First-principles data

At the vdW-DF2 level, WMoSi4C6 in P3m1 (remark: doubtful: it includes the strain energy of another functional's geometry) shows a heat of formation of 0.09 eV per atom. According to r2SCAN meta-GGA, MoNb$_{3}$Hf$_{2}$N$_{6}$ in Amm2, No. 38 has a heat of formation of -1.29 eV per atom. According to WC, InGaAl8As4Sb6 in Pm has a heat of formation of -0.21 eV per atom. According to SevenNet-l3i5 (machine-learned potential), Cd5SSeTe3 in R3m (R3m order with 21% unlike pairs) has a heat of formation of -0.51 eV per atom. According to RPA@r²SCAN, Ni$_{2}$RuSi$_{2}$ in I4/mmm, No. 139 has a heat of formation of -0.15 eV per atom. At the SOGGA level, SnCu$_{2}$Zr in P6$_{3}$/mmc, No. 194 shows a heat of formation of -0.36 eV per atom. According to rev-vdW-DF2, TiPdTe4 in Cm has a heat of formation of -0.48 eV per atom. At the MACE-MPA-0 (machine-learned potential) level, Ta2Re4W in C2/m shows a heat of formation of -0.10 eV per atom. According to DFT (PBEsol), IrBaGe in P4/nmm, No. 129 has a heat of formation of -0.58 eV per atom. Experiment gives NiAl (Pm-3m) a formation enthalpy of -0.60927 eV/atom (298 K, solid alloy from solid Ni and Al). According to optB88-vdW, nickel monoaluminide in R$\bar{3}$m, No. 166 (remark: doubtful: it includes the strain energy of another functional's geometry) has a heat of formation of -0.40 eV per atom. At the LAK level, TiRaF$_{6}$ in R$\bar{3}$m, No. 166 (remark: doubtful: it includes the strain energy of another functional's geometry) shows a heat of formation of -4.04 eV per atom. As measured, FeCo2Si (Fm-3m) has a formation enthalpy of -154 kJ/mol (powder, 298 K, high-temperature direct synthesis calorimetry). At the r2SCAN meta-GGA level, L21 FeCo$_{2}$Si shows a heat of formation of -0.43 eV per atom.